Simulation summary

Compound, Symmetry, System, Theory, Remark, Electron effective mass [m₀], measured
Bi2Te3 (dibismuth tritelluride), -, "2D sheet, uniaxial strain of +3% parallel to the shortest primitive vector", GLLB-SC, -, 0.11, -
TiMg2GeO6, "R3, No. 146", "-3% equibiaxial strain in (0001), other strain components zero", PBE, doubtful: the differences between the cells may be largely numerical noise or rounding, 1.63, -
Hf3GeO8, "P2/m, No. 10", P = 3 GPa, WC, -, 0.53, -
CaF2 (calcium difluoride), "Fm-3m, No. 225", -1% biaxial strain parallel to (111), LDA, -, 0.55, -
MgAgHBr2, "P2/m, No. 10", -, r2SCAN, doubtful, 0.44, -
Al2LuLaO6, "P4/mmm, No. 123", -, r2SCAN, -, 0.52, -
CdZnSSe, "Pm, No. 6", -, r2SCAN, -, 0.14, -
YAl3O6, R3, +2.4% uniaxial strain along [0001], GLLB-SC, -, 0.45, -
TiZrHf2O8, "P-42m, No. 111", "uniaxial ε_[100] = +1.5%, ε⊥ = 0", LDA, doubtful, 2.06, -
ordered GaSe0.5S0.5, "P6_3mc, No. 186", -0.75% biaxial strain parallel to (0001), revPBE+D3, -, 0.16, -
WZn4O7, "F-43m, No. 216", -, PBE, -, 1.15, -
Ga2AlP3, Cmc21, +0.8% biaxial strain in the (100) plane, revPBE, "doubtful: the k-points may have missed a band edge, or a crossing of bands", 0.34, -
ZnCd2MgS4, "P3m1, No. 156", -, r2SCAN, -, 0.20, -
Ti2SnSrO6, "P4/mmm, No. 123", P = 2 GPa, PBE, -, 0.61, -
β-bismuth(I) iodide, -, -, PBE+D3(BJ), -, 0.16, "electron mass = 0.15 m_e (2.6e+18 carriers per cm³, in the basal plane, Shubnikov-de Haas cyclotron mass)"
SiO2 (silicon(IV) oxide), "I-4m2, No. 119", "+1.5% equibiaxial strain in (100), other strain components zero", WC, -, 0.82, "SiO2 (amorphous): electron mass = 0.5 m_e (film, tunnelling effective mass, thermally grown thin oxide, Fowler-Nordheim tunnelling)"
rock salt caesium fluoride, -, P = 3 GPa, LDA, -, 0.91, -
Sc2YN3, "C2/m, No. 12", "ordered, space group C2/m, 50% unlike pairs", r2SCAN, doubtful, 0.24, -
AlInCdO4, "R3m, No. 160", -, r2SCAN, -, 0.26, -
CuP2SbSe6, "P-31c, No. 163", -0.8% biaxial strain parallel to (11-20), PBE+D3(BJ), -, 0.13, -
tetragonal Ruddlesden-Popper Hf2Sr3O7, -, P = 6 GPa, r2SCAN, -, 0.50, -
InNbO4, P-4m2, at 2 GPa, LDA, doubtful, 0.67, -
PbAl2HfO6, P4/mmm, -, PBEsol, -, 0.48, -
Ti2PbSrO6, "P4/mmm, No. 123", -1% biaxial strain parallel to (001), vdW-DF-cx, doubtful, 0.61, -